r²SCAN gives Cl substituting for O (next to 2 Cu) in Sr2CuO3 in Immm (1 in 15) a lattice constant a of 3.559 Å, a lattice constant b of 4.024 Å, a lattice constant c of 12.73 Å, a mean distance from the doped site to its 2 nearest neighbours of 2.249 Å and a change in volume per atom of 5.006 %.
r²SCAN gives RbMnO₆I in P312 a lattice constant a of 5.034 Å and a lattice constant c of 6.395 Å.
r²SCAN gives Ba₄Zn₄N in I4/mmm a lattice constant a of 7.915 Å and a lattice constant c of 8.673 Å.
r²SCAN predicts that In₆AlAs₂Sb₅ in Cm has a lattice constant a of 7.814 Å, a lattice constant b of 4.512 Å and a lattice constant c of 25.87 Å.
r²SCAN predicts that Ti₃VN₄ in Cmmm has a lattice constant a of 5.938 Å, a lattice constant b of 8.415 Å, a lattice constant c of 2.979 Å, a density of 5.591 g/cm³, a mean distance to the nearest neighbour of 2.101 Å and a mean distance from V to its 6 nearest neighbours of 2.101 Å.
r²SCAN predicts that As substituting for Ge in SrRh2SiGe in I4mm (1 in 5) has a lattice constant a of 4.143 Å, a lattice constant c of 10.79 Å, a mean distance from the doped site to its 4 nearest neighbours of 2.474 Å and a change in volume per atom of 0.030 %.
HSE predicts that Mg-site Be (BeMg) in magnesium acetylide (MgC₂) in P4₂/mnm (6.25% Be doping) (remark: doubtful: the cell's symmetry or starting geometry may have kept it from a lower structure) has a lattice constant a of 3.901 Å, a lattice constant c of 4.952 Å, a mean distance from the doped site to its 2 nearest neighbours of 1.775 Å and a change in volume per atom of -1.294 %.
r²SCAN+rVV10 gives Ge-site Au (AuGe) in GeBi₂Te₄ in R3̄m (on 1 of 4 sublattice sites) a lattice constant a of 4.321 Å, a lattice constant c of 41.38 Å, a mean distance from the doped site to its 6 nearest neighbours of 2.951 Å and a change in volume per atom of -2.018 %.
GGA-PBEsol predicts that ordered Sn₀.₃₁₂₅Ge₀.₆₈₇₅ in P1 has a lattice constant a of 4.201 Å, a lattice constant b of 4.201 Å and a lattice constant c of 27.82 Å.
r²SCAN predicts that vanadium-site Al (Al_V) in MgVO₃ in Cmcm (on 1 of 8 sublattice sites) has a lattice constant a of 5.241 Å, a lattice constant b of 10.10 Å, a lattice constant c of 5.188 Å, a mean distance from the doped site to its nearest neighbour of 1.671 Å and a change in volume per atom of -0.967 %.
r²SCAN predicts that Ba₂As in Pnma has a lattice constant a of 8.181 Å, a lattice constant b of 5.020 Å and a lattice constant c of 10.80 Å.
GGA-PBEsol predicts that ErAu2In in Fm-3m has a lattice constant a of 6.887 Å. When ErAu2In (Fm-3m) is measured, a = 6.864 Å (diffraction).